AM05 predicts that a (0 1 0)-oriented HgCd2MgSe4 surface in Cm, #8 (4.3 Å film) has an E_vac − E_CBM of 3.70 eV.

r²SCAN gives a 2D sheet of GeCr2SiTe6 in R3, #146 (1 layer) an E_vac − E_CBM of 4.46 eV.

r²SCAN predicts that a (11-20)-oriented slab of CsMgCl3 (cesium magnesium chloride) (about 7 Å thick (on the ordered crystal's own axes), with I for the outermost Cl) has an E_vac − E_CBM of 2.05 eV.

LDA predicts that the (1 1 0) surface plane of Li2SiO3 (lithium metasilicate) in Cmc21, #36 (13.7 Å film) has an E_vac − E_CBM of 2.63 eV.

When ZnS (cubic, F-43m) is measured, the electron affinity is 3.9 eV (298 K). GGA-PBE predicts that the (11-20) surface plane of ZnS (zinc sulfide) in R3m, #160 (5.8 Å film) has an E_vac − E_CBM of 3.57 eV.

GGA-PBE gives a neutral Se antisite on the Ge site in a sheet of GeSe2 (germanium diselenide) (36-atom cell) an E_vac − E_CBM of 5.59 eV.

GGA-PBE predicts that a (1 1 0)-oriented AgLiF2 surface in Pmn21, #31 (8.5 Å film) has an E_vac − E_CBM of 4.71 eV.

revPBE+D3(BJ) gives a (11-20)-oriented SnGe3 surface in R3m, #160 (4.2 Å film, hydrogen-capped) an E_vac − E_CBM of 3.28 eV.

GGA-PBE gives a 2D sheet of Cd4Ca3SrBr16 an E_vac − E_CBM of 4.13 eV.

HSE06 predicts that a (010) film of SrCl2 (about 13 Å thick, with Br for the outermost Cl) has an E_vac − E_CBM of 2.27 eV.

PBE0@PBE predicts that a (11-20)-oriented wurtzite aluminum phosphide surface (5.8 Å film) has an E_vac − E_CBM of 3.93 eV.

PBE+D3 gives a (1 1 1)-oriented vacancy-ordered double perovskite cesium hexachlorostannate surface in Fm-3m, #225 (11.9 Å film) an E_vac − E_CBM of 4.19 eV.

GGA-PBEsol predicts that a Ge substitutional in a sheet of C (carbon) (1 in 32) (remark: doubtful) has an E_vac − E_CBM of 4.26 eV.

PBE+D3(BJ) predicts that a 2D sheet of Ga2SeS in Cm, #8 (1 layer) has an E_vac − E_CBM of 3.79 eV.

LAK predicts that the (010) surface of MgCd2SeTe2 in Cm (6.7 Å film) has an E_vac − E_CBM of 3.49 eV.

Experimentally, the (10-10) surface of GaN (P63mc) has an electron affinity of 4.06 eV ((10-10) face, scanning tunnelling spectroscopy in vacuum). LDA predicts that the (10-10) surface plane of GaN (gallium nitride) (13.8 Å film) has an E_vac − E_CBM of 4.41 eV.

GGA-PBE predicts that a 2D sheet of SnSe2 (tin diselenide) has an E_vac − E_CBM of 5.26 eV.

Measurements on In2O3 (Ia-3) find an electron affinity of 4.5 eV. HSE06 predicts that a (0001)-oriented corundum-type indium oxide surface (7.2 Å film) has an E_vac − E_CBM of 4.73 eV.

HSE06@PBE gives a 2D sheet of PtHfS4 in C2/m, #12 (2 layers) an E_vac − E_CBM of 5.02 eV.

rev-vdW-DF2 gives the (100) surface of ZnSb2O6 in P42/mnm (7.0 Å film) an E_vac − E_CBM of 6.90 eV.

WC predicts that a (11-20)-oriented Pb2SnSeTe2 surface in P-3m1, #164 (8.9 Å film) has an E_vac − E_CBM of 3.74 eV.

GGA-PBEsol gives the (1 0 1) surface plane of Bi2O2S (bismuth oxysulfide) in I4/mmm, #139 (7.3 Å film) an E_vac − E_CBM of 2.95 eV.

GGA-PBE gives a neutral O vacancy (site 3 of 4) in a sheet of W4S3O5 (36-atom cell) (remark: doubtful) an E_vac − E_CBM of 4.27 eV.

SCAN predicts that the (11-20) surface of LiGaGe in P63mc (4.2 Å film) has an E_vac − E_CBM of 3.51 eV.